DFT results

With hybrid DFT (HSE06), we obtain for monazite-type CaSO4 in P21/c a calculated minimum direct band gap of 8.32 eV.
With Boltzmann equation in r²SCAN, we obtain for sillimanite (Al2O5Si) (temperature: 600) an isotropic average of the lattice thermal conductivity at 600 K at the r2SCAN level of 8.6 W/(m K), a lattice thermal conductivity along the least conductive direction at 600 K (BTE, r2SCAN) of 6.11 W/(m K), a ratio of maximum to minimum directional lattice thermal conductivity at 600 K from the Boltzmann transport equation with the r2SCAN functional of 2.17, a ⟨Γ/ω⟩ (phonon BTE, r2SCAN, 600 K) of 2.04 % and a wave-like tunneling fraction of the lattice thermal conductivity at 600 K from the Boltzmann transport equation with r2SCAN of 14.60 %.
Calculations on MgCd2As2 in P-3m1 with r²SCAN+rVV10 yield an atomic volume of 22.0 Å³ per atom.
With r²SCAN+U, we obtain for orthorhombic NiO9P2W in Pnma an E_f of -2.16 eV per atom.
With DFT (r2SCAN), we obtain for YSb3Se6 in Pm a magnetization M of 0.00 μ_B/atom.
Calculations on hexagonal Ag3Ca in P63/mmc with DFT (r2SCAN) yield a magnetization M of 0.00 μ_B/atom.
With r²SCANh, we obtain for rhombohedral LiMgNbO6Ti in R3 (remark: without LO-TO splitting) a highest Γ-point phonon frequency of 795 cm-1.
Calculations on YNiSb in R3m (temperature: 300) with Boltzmann equation in PET-MAD, on a structure that the potential relaxed and DFT didn't yield a ratio of coherences' conductivity κC to total lattice thermal conductivity at 300 K (Boltzmann equation, machine-learned force field) of 6.43 %, a relative weight of the four-phonon channel in the scattering of phonons that carry heat, from MLIP-based Boltzmann transport at 300 K of 8.4 %, a cutoff MFP giving half of the total lattice thermal conductivity at 300 K by the BTE with a machine-learned force field of 16.2 nm, a lattice thermal conductivity along the a axis at 300 K from the Boltzmann transport equation with a machine learning interatomic potential of 3.61 W/(m K), a phononic thermal conductivity κph parallel to the crystallographic b axis at 300 K from the BTE with a machine learning potential (MLP) of 3.61 W/(m K) and a c-axis phonon thermal conductivity κph at T = 300 K (Boltzmann transport equation, MLFF) of 3.42 W/(m K). In experiments on YNiSb (F-43m), the thermal conductivity is 2.3 W/(m K) (300 K, lattice part).
With Boltzmann equation in r²SCAN, we obtain for monoclinic HZO in P21 a wave-like tunneling fraction of the lattice thermal conductivity at 300 K from the Boltzmann transport equation with r2SCAN of 5.00 %, a ratio of maximum to minimum directional lattice thermal conductivity at 300 K from the Boltzmann transport equation with the r2SCAN functional of 1.30, a smallest principal value of the lattice thermal conductivity tensor at 300 K calculated with the r²SCAN functional of 7.80 W/(m K), a ⟨Γ/ω⟩ (phonon BTE, r2SCAN, 300 K) of 1.80 % and a directionally averaged lattice thermal conductivity κL at 300 K from the r2SCAN phonon BTE of 8.82 W/(m K).
With r²SCAN+rVV10, we obtain for the (010) surface of CsPrMgS3 in Cmcm a surface formation energy of 0.31 J/m².
With DFT (r2SCAN), we obtain for rhombohedral InIrNa2S4 in R-3m an atomic volume of 19.2 Å³ per atom.
With DFT (r2SCAN), we obtain for the hexagonal BDyNi4(10-11) surface in P6/mmm (no spin) a surface formation energy of 2.19 J/m².
With DFT (r2SCAN), we obtain for hexagonal ErHgSn in P63/mmc (remark: 4f moments left out) a magnetization M of 0.00 μ_B/atom.
Calculations on LaYTi2O5S2 in I4mm with r²SCANh yield a calculated minimum direct band gap of 1.81 eV, a calculated band gap in the presence of spin-orbit coupling of 1.74 eV and a theoretical density of 4.58 g/cm3.
With hybrid DFT (HSE06), we obtain for orthorhombic As2Be3Li3P in Cmme a calculated minimum direct band gap of 2.01 eV.
With DFT (r2SCAN), we obtain for RbIrTaO6 in P4122 a G of 83 GPa and an elastic modulus of 202 GPa.
Calculations on the monoclinic Br16Cd3Zn5(110) surface in C2 with r²SCAN+rVV10 (remark: may be polar) yield a surface formation energy of 0.38 J/m².
Calculations on the orthorhombic Ca2Na7Pd(010) surface in Cmcm with DFT (r2SCAN) yield a surface formation energy of 0.24 J/m².
Calculations on Sc2InS4 in Fd-3m with r²SCAN, Reuss's bound at 300 K yield a bulk modulus (Reuss bound) at 300 K calculated with r²SCAN of 56.8 GPa.
Calculations on Cr3BeSiB4 in Imm2 with linear response in r²SCAN yield a λep (r2SCAN) of 0.41.
With DFT (r2SCAN), we obtain for the orthorhombic BeP2Si(110) surface in C222 a surface formation energy of 1.26 J/m².
With DFT (r2SCAN), we obtain for tetragonal GeLi6Sn in P4/mmm an E_f of -0.38 eV per atom.
Calculations on trigonal Be2C2Ti in P-3m1 (spin-orbit: if heavy) with DFT (r2SCAN) yield a 300 K resistivity of 8-nm-wide square nanowires from r2SCAN, corrected for spin-orbit interaction where applicable of 59.0 μΩ cm.
Calculations on rhombohedral As6Bi3Sn in R3m with r²SCAN+rVV10 yield an atomic volume of 26.0 Å³ per atom.
Calculations on the hexagonal B4DyTa(0001) surface in P6/mmm with DFT (r2SCAN) yield a surface formation energy of 2.77 J/m².
Calculations on orthorhombic dinickel silicide in Pnma with DFT (r2SCAN) yield an atomic volume of 10.7 Å³ per atom. Experiment gives Ni2Si (Pnma) a volume of 10.92 Å³/atom (diffraction).
With r²SCAN+rVV10, we obtain for tetragonal Bi2ClO4Y in P4/mmm a G of 45 GPa and an elastic modulus of 113 GPa.
With DFT-PBEsol, we obtain for cubic AlMo3Re4 in Im-3m an atomic volume of 14.7 Å³ per atom.
Calculations on LiLu2CH3 in P63/mmc with DFT (r2SCAN) yield a G of 61 GPa and an elastic modulus of 143 GPa.
With DFT (r2SCAN), we obtain for the (001) surface of Co2P in Pnma a surface formation energy of 2.00 J/m².
With r²SCAN+rVV10, we obtain for monoclinic CdGe6Te7 in Cm an E_f of -0.09 eV per atom.
Calculations on tetragonal Li2O17Sr8 in I4/mmm with DFT (r2SCAN) yield a magnetization M of 0.00 μ_B/atom.